Computed values

| Crystal | Symmetry | Method | Result | experimental value |
|---|---|---|---|---|
| K4WO4Te | P3m1 | HSE06 hybrid DFT | computed direct band gap 3.07 eV | - |
| chalcopyrite MgSiAs2 | - | HSE06 hybrid DFT | computed direct band gap 1.82 eV; density ρ 3.58 g cm⁻³; signed distance to the hull of all other phases (positive above) -14 meV per atom | band gap = 1.83 eV |
| rock-salt CaSe | - | HSEsol | computed direct band gap 3.92 eV; density ρ 3.88 g cm⁻³; signed distance to the hull of all other phases (positive above) -374 meV per atom | smallest direct gap = 4.9 eV, density = 3.8 g/cm³ |
| RbSrBi | Pnma | r2SCAN meta-GGA | computed direct band gap 1.18 eV | - |